β-indium(II) selenide, sheet, 2 layers thick
functional: r²SCAN+D3(BJ)
electron affinity: 4.4 eV
experimental value: InSe (layered, R3m): electron affinity = 4.45 eV (few layers)